Simulation summary

Compound & Symmetry & Case & Method & Remark & Result & experimental value \\
\hline
TaW$_2$Mo$_2$N$_5$ & P$\bar{6}$m2, No. 187 & neutral Mo monovacancy, 40-atom host supercell & r2SCAN & - & electronic DOS in a window of about ±0.4 eV centered on the Fermi energy 0.417 states/eV per atom & - \\
CoNi$_2$Al$_3$ & P$\bar{3}$m1, No. 164 & neutral Ni monovacancy, vs. pure elements, 36 atoms/cell & PET-OMat-S (machine-learned potential) & - & formation energy E$_f$ 1.07 eV & - \\
AlSb & F-43m & (110) surface, 10.9 Å film & PBEsol & - & specific surface energy 0.64 J/m² & - \\
PdCrSb$_2$(10$\bar{1}$0) surface & P$\bar{3}$m1, No. 164 & 10.6 Å thick & SevenNet-0 (machine-learned potential) & - & specific surface energy 0.58 J/m² & - \\
In2Al2PAs3 & Cm & (010) surface, 6.1 Å film & PBEsol+D3 & - & calculated E$_{gap}$ 0.39 eV & - \\
MoTe2 & - & Re substituting for Mo in a sheet, 25% Re & MS2 & - & WF 4.21 eV & - \\
In$_3$AsSb$_2$ & P3m1, No. 156 & - & PBEsol+D3(BJ) & doubtful & electronic DOS in a window of about ±0.4 eV centered on the Fermi energy 0.061 states/eV per atom & - \\
Hg$_2$ZnTeS$_2$(100) surface & Imm2, No. 44 & 8.6 Å thick & HSE06 & - & calculated E$_{gap}$ 2.03 eV & - \\
CdZnSSe & P3m1, No. 156 & neutral H interstitial defect, vs. pure elements, 36 atoms/cell & PBE & doubtful: it includes the strain energy of another functional's geometry & formation energy E$_f$ 1.99 eV & - \\
α-PbO2-type titanium dioxide(100) surface & - & 4.5 Å thick & r2SCAN & - & conduction band minimum below the vacuum level 4.68 eV & TiO2 (phase not stated): electron affinity = 4 eV \\
beta-brass (CuZn) & Pm$\bar{3}$m, No. 221 & - & revPBE & - & calculated E$_{gap}$ 0.00 eV & band gap = 0 eV (metallic, no gap) \\
Cd$_3$S$_2$Se & Imm2, No. 44 & - & HSE06@PBE & - & calculated direct band gap 1.681 eV & - \\
AlGa3O6 & Cm & - & PBE & - & B$_0$ 164 GPa & - \\
YPtGa$_3$ & I$\bar{4}$m2, No. 119 & Al at the Ga position (5-fold site), 1 in every 15 substituted & LDA & doubtful: it includes the strain energy of another functional's geometry & substitution energy E$_{sub}$ -0.07 eV & - \\
Sc$_2$Al(10$\bar{1}$0) surface & P6$_3$/mmc, No. 194 & 8.4 Å thick & LDA & - & electronic DOS in a window of about ±0.2 eV centered on the Fermi energy 1.085 states/eV per atom & - \\
InSe & R3m & - & optB88-vdW & doubtful: the gap is so narrow that the bands may be crossed or inverted & calculated E$_{gap}$ 0.12 eV & band gap = 1.26 eV (300 K, Photoluminescence) \\
nickel monosilicide (NiSi) & Pmmn, No. 59 & (010) slab, 11.4 Å thick & PBEsol & - & specific surface energy 1.90 J/m² & - \\
Hf$_{11}$AlN$_{16}$ & P$\bar{4}$m2, No. 115 & - & r2SCAN & - & maximum local spin moment 0.042 μB & - \\
γ-CuI & F-43m & (110) surface, 10.6 Å film & PBE & - & calculated direct band gap 1.421 eV & bulk CuI (γ, zincblende, F-43m): band gap = 3.12 eV (0 K, direct) \\
Ga2PSb & Pmn21 & (100) surface, 8.3 Å film & PBE+D3(BJ) & doubtful: it includes the strain energy of another functional's geometry & specific surface energy 0.62 J/m² & - \\
HfSe2 & P63/mmc & sheet, 2 layers & LDA & - & ionisation energy 6.28 eV & - \\
MoSeTe & P$\bar{6}$m2, No. 187 & neutral Mo monovacancy (next to 6 Te), vs. pure elements, 24 atoms/cell & rev-vdW-DF2 & doubtful: it includes the strain energy of another functional's geometry & formation energy E$_f$ 2.32 eV & - \\
manganese ditelluride (MnTe$_2$) & Pa$\bar{3}$, No. 205 & (001) slab, 9.6 Å thick & PBE & - & specific surface energy 0.32 J/m² & - \\
FeB-type titanium monosilicide & Pnma, No. 62 & As at the Si position, 1 in every 16 substituted & PET-OMAD-S (machine-learned potential) & - & substitution energy E$_{sub}$ 0.28 eV & - \\
HfNbCN(11$\bar{2}$0) surface & R3m, No. 160 & 6.4 Å thick & PBE & - & specific surface energy 2.89 J/m² & - \\
CdZn$_4$S$_5$ & I$\bar{4}$m2, No. 119 & - & LDA & - & calculated E$_{gap}$ 1.68 eV & CdZn4S5 (alloy, F-43m): band gap = 3.25 eV (film, 190 nm, optical absorption) \\
CuPt-ordered GaAlAs$_2$(11$\bar{2}$0) surface & R3m, No. 160 & 8.0 Å thick & revPBE & - & conduction band minimum below the vacuum level 3.95 eV & - \\
rhombohedral AlGaIn2O6 & R3, rhombohedral & - & LAK & doubtful: it includes the strain energy of another functional's geometry & E$_{form}$ -2.32 eV per atom & - \\
mitrofanovite Pt$_3$Te$_4$(10$\bar{1}$1) surface & R$\bar{3}$m, No. 166 & 3.4 Å thick & PBE & - & calculated E$_{gap}$ 0.00 eV & bulk Pt3Te4 (trigonal layered mitrofanovite, R-3m): band gap = 0 eV (metallic, no gap) \\
PtSSe & P3m1, No. 156 & Cl at the Se position (site 3 of 4), 1 in every 12 substituted & PBEsol & doubtful: it includes the strain energy of another functional's geometry & substitution energy E$_{sub}$ 0.22 eV & - \\
HfWN$_2$(11$\bar{2}$0) surface & P$\bar{6}$m2, No. 187 & 4.4 Å thick & vdW-DF-cx & - & WF 3.70 eV & - \\
MoNiP & P$\bar{6}$2m, No. 189 & neutral Mo monovacancy, 27-atom host supercell & PBEsol & - & average displacement of first-nearest-neighbor atoms away from the defect site -0.020 Å; max. displacement of host atoms 0.064 Å & - \\